DFT results

Co$_2$WB$_3$ (P2$_1$/m, monoclinic); r2SCAN; formation energy from the elements: -0.21 eV/atom
double perovskite FeCoLa$_2$O$_6$ (R$\bar{3}$, rhombohedral); r2SCAN; atomic volume: 11.5 Å3/atom
LiMo2F7 (C2/m); r²SCAN+U; maximum local moment m$_{max}$: 1.75 Bohr magnetons; μ_0M_s: 0.52 T; energy change from FM to the most stable non-FM ordering: 3 meV per magnetic atom
IrNiBa$_2$O$_6$ (Fm$\bar{3}$m, cubic); r²SCAN+U; spin-spiral energy gain over the lowest collinear state: 1.5 meV per magnetic atom; spin-spiral rotation angle per unit length: 227 ° per nm; modulation period of the spiral spin structure: 16 Å; angular deviation δθ from collinearity for the nearest twisted spin pair in the magnetic spiral: 53 °
HfCaSr$_3$O$_6$ (R$\bar{3}$c, rhombohedral), compare: mixture; LDA; V$_{LDA}$: 14.34 Å3/atom; energy of formation ΔE$_f$ (DFT-LDA): -3.373 eV/atom
VLiI$_3$ (R3c, rhombohedral); r²SCAN+U+rVV10; atomic volume: 29.7 Å3/atom
SmLi$_2$ (P6$_3$/mmc, hexagonal); r2SCAN; atomic volume: 24.8 Å3/atom
AgRbH$_2$ (I$\bar{4}$2d, tetragonal); AFQMC on cohesion (against r²SCAN); auxiliary-field quantum Monte Carlo correction to the cohesive energy: -0.03 eV/atom
vanadium(IV) oxyfluoride (P3$_1$21, trigonal); PBE; formation energy from the elements: -2.74 eV/atom
Ni$_4$MgNa$_3$O$_8$ (P2/m, monoclinic); r2SCAN; atomic volume: 9.6 Å3/atom
AcSbP (P4/nmm, tetragonal); r2SCAN; magnetic moment: 0.00 μB per atom
BiGaMgTe (Pmm2, orthorhombic); HSE06; theoretical bandgap: 0.00 eV
Fe$_2$CoK$_2$O$_6$ (C222, orthorhombic); r²SCAN linear response; width of the magnon spectrum calculated by linear response: 260 meV; Weiss temperature from linear-response exchange parameters: -1884 K; spin-wave velocity (linear response): 82.9 km s⁻¹
Ni$_3$Co (Pnma, orthorhombic); r2SCAN; maximum local moment m$_{max}$: 2.00 Bohr magnetons; μ_0M_s: 1.11 T; abs(P(E$_F$)): 71 %; energy change from FM to the most stable non-FM ordering: 74 meV per magnetic atom [measured: Ni3Co (alloy, Fm-3m): saturation moment per atom 0.9625 μB (magnetic induction); Ni3Co (Fm-3m): ordered moment 1.9 μB (for Co, neutron diffraction)]
MnNaF$_4$ (C2/m, monoclinic); r²SCAN+rVV10; atomic volume: 12.6 Å3/atom [measured: MnNaF4 (P21/c): volume 12.81 Å³/atom (diffraction)]
BaYbP2O6 (P312); r²SCAN+rVV10; atomic volume: 15.9 Å3/atom
CdI2-type iron dibromide; HSE06; theoretical bandgap: 3.53 eV
BaCsF$_3$ (Pnma, orthorhombic); HSE06; atomic volume: 25.0 Å3/atom
SrNaAs (F$\bar{4}$3m, cubic); r²SCAN+rVV10; atomic volume: 30.7 Å3/atom [measured: SrNaAs (P-62m): volume 27.04 Å³/atom (diffraction)]
Ga$_3$Sc$_2$Cs$_5$S$_{10}$ (C2/c, monoclinic); HSE06; theoretical E$_g$^dir: 3.99 eV; energy relative to the most stable decomposition products: 33 meV atom⁻¹
Cr$_3$LiO$_8$ (Pnnm, orthorhombic); r²SCAN+U+rVV10; maximum local moment m$_{max}$: 2.34 Bohr magnetons; μ_0M_s: 0.00 T; energy change from FM to the most stable non-FM ordering: -12 meV per magnetic atom
NOCl2 (P-1); r²SCAN+D3; atomic volume: 22.1 Å3/atom
RhGdF$_6$ (R$\bar{3}$, rhombohedral); PBE; maximum local moment m$_{max}$: 6.78 Bohr magnetons; μ_0M_s: 0.59 T; energy change from FM to the most stable non-FM ordering: 0.0 meV per magnetic atom
MnTiP (Pnma, orthorhombic); r2SCAN; calculated density: 5.73 g/cc; energy relative to the most stable decomposition products: -90 meV atom⁻¹; cohesive energy: 4.83 eV/atom; DOS(E$_F$): 0.21 per eV per atom